| Compound | Symmetry | System | Functional | Result | experiment |
|---|---|---|---|---|---|
| alpha-tin monoxide | P4/nmm | antimony-on-tin substitution (Sb(Sn)), 1 out of 16 | PBE+D3(BJ) | a 3.827 Å; unit cell dimension c 4.673 Å; mean dopant–neighbour distance over the 4 closest atoms 2.123 Å; relative change in mean atomic volume -1.955 % | - |
| hafnium silicate | F4̄3m | - | GGA-PBEsol | a 8.195 Å | - |
| Ga2Al3PSb4 | R3m | - | r²SCAN | a 4.259 Å; unit cell dimension c 52.20 Å; calculated density 4.486 g/cm³; mean nearest-neighbor separation 2.571 Å; shortest interatomic contact 2.377 Å | - |
| CdBe4SSe4 | Imm2 | - | GGA-PBE | a 3.738 Å; unit-cell parameter b 18.75 Å; unit cell dimension c 5.367 Å | - |
| 2H-tin disulfide | P3̄m1 | hafnium-on-tin substitution (Hf(Sn)), 1 out of 9 | PBE+D3(BJ) | a 3.665 Å; unit cell dimension c 5.827 Å; mean dopant–neighbour distance over the 6 closest atoms 2.569 Å; relative change in mean atomic volume 0.150 % | - |
| ZrInCN | - | (110) film, ≈9-Å-thick layer, indices in the ordered crystal's lattice basis | GGA-PBE | a 4.627 Å; unit-cell parameter b 4.948 Å; mean nearest-neighbor separation 2.212 Å; out-of-plane distance between the outermost atoms 7.229 Å | - |
| Li₃NaH₄ | Pm3̄m | mercury-on-sodium substitution (Hg(Na)), 1 out of 8 | GGA-PBE | a 4.309 Å; mean dopant–neighbour distance over the 6 closest atoms 2.214 Å; relative change in mean atomic volume 1.777 % | - |
| PTeAsSe₂ | Cm | - | PBE+D3(BJ) | a 13.28 Å; unit-cell parameter b 3.759 Å; unit cell dimension c 9.319 Å; calculated density 5.616 g/cm³; mean nearest-neighbor separation 2.517 Å; lattice angle β of the conventional cell 95.76 deg | - |
| magnesium sulfide | P6₃mc | - | GGA-PBEsol | a 4.008 Å; unit cell dimension c 12.96 Å; calculated density 2.077 g/cm³; mean nearest-neighbor separation 2.445 Å; shortest interatomic contact 2.443 Å | MgS (cubic, Fm-3m): density = 2.68 g/cm³ (theoretical density) |
| monoclinic zirconia | - | - | GGA-PBEsol | a 5.131 Å; unit-cell parameter b 5.215 Å; unit cell dimension c 5.297 Å | a = 5.148, b = 5.203, c = 5.316 Å (on the paper's own axes) |
| Al₉AuPd₅ | P31m | intermediate pair | r²SCAN | a 7.331 Å; unit cell dimension c 10.38 Å; d_min(Au–Au) 4.233 Å | - |
| WC | P63/mmc | - | GGA-PBE | a 2.920 Å; unit cell dimension c 5.759 Å; calculated density 15.30 g/cm³; mean nearest-neighbor separation 2.217 Å; shortest interatomic contact 2.217 Å | WC (P-6m2): density = 15.6 g/cm³ (ceramic, hot-pressed) |